1. indium monosulfide (InS) in R3m, rhombohedral: PET-MAD-S 1.6+D3(BJ) (machine-learned potential) average volume per atom 26 Å³/atom; vs expt.: InS (Pnnm): volume = 23.29 Å³/atom (diffraction)
2. AsGa4PSb2 in P1, triclinic, Cm atomic arrangement with 54% mixed pairs: DFT (PBE) average volume per atom 26 Å³/atom
3. AlGa2P3 in C222, orthorhombic, biaxially strained by +1.5% in the (010) plane: DFT (PBE) average volume per atom 21 Å³/atom
4. alpha-PbO2-type germanium dioxide: PET-OMat-S (machine-learned potential) average volume per atom 10 Å³/atom; vs expt.: GeO2 (P42/mnm): volume = 9.22 Å³/atom (diffraction)